First-principles data

cubic strontium titanium trioxide (Pm-3m), biaxial ε∥ = -1.5%, (111) plane; PBE; mean electron effective mass 0.55 electron masses [experiment: SrTiO3 (Pm-3m): electron mass 1.5 mₑ (a cyclotron mass, at a low temperature, by quantum oscillations, on electron-doped single crystals)]
ordered Ga1.5Al0.5O3 (Cm), +3.6% [100] uniaxial strain; PBEsol; mean electron effective mass 0.27 electron masses
Sc2InN3 (Immm), -3.6% [100] uniaxial strain; LDA; mean electron effective mass 0.38 electron masses
ordered AlIn0.5Ga0.5O3 (R3), biaxial ε∥ = +2%, (0001) plane; SCAN; mean electron effective mass 0.30 electron masses
ordered Mg0.25Hg0.75S (Pm); r2SCAN; mean electron effective mass 0.09 electron masses
AgP2 (P21/c), -1% biaxial strain in the (001) plane; PBEsol (remark: doubtful: the k-points may have missed a band edge, or a crossing of bands); mean electron effective mass 0.44 electron masses
MgZn4S4Se (R3m), -1.2% biaxial strain in the (0001) plane; PBEsol; mean electron effective mass 0.17 electron masses
GaSc4Al2N7 (I4mm), biaxial ε∥ = +0.75%, (110) plane; PBE; mean electron effective mass 0.24 electron masses
brannerite-type cadmium metavanadate, biaxial ε∥ = +3%, (010) plane; r2SCAN+rVV10; mean electron effective mass 1.65 electron masses
ordered ScIn0.5Ga0.5O3 (R3), applied [0001]–[11-20] shear of +3%; PBEsol; mean electron effective mass 0.47 electron masses
GeSi2O6 (C222), (001)-plane biaxial strain: -1.5%, cell clamped out of plane; PBE; mean electron effective mass 0.55 electron masses
ordered In0.2Al0.8N (R-3m), (0001)-plane biaxial strain: -2.25%, cell clamped out of plane; AM05; mean electron effective mass 0.56 electron masses